r2SCAN meta-GGA run on LiMoO2(AsO4) (Pna2_1) finished: volume = 14 Å³/atom; vs expt.: LiMoO2(AsO4) (P21): volume 12.50 Å³/atom (298 K, diffraction)
r2SCAN+rVV10 run on ThOs(CN)6 (P312) finished: volume = 19 Å³/atom
r2SCAN+rVV10 run on BaCaAs2O7 (P2_1/c) finished: volume = 16 Å³/atom
r2SCAN meta-GGA run on AgZn (P4/mmm) finished: volume = 15 Å³/atom; vs expt.: AgZn (Pm-3m): volume 15.72 Å³/atom (diffraction)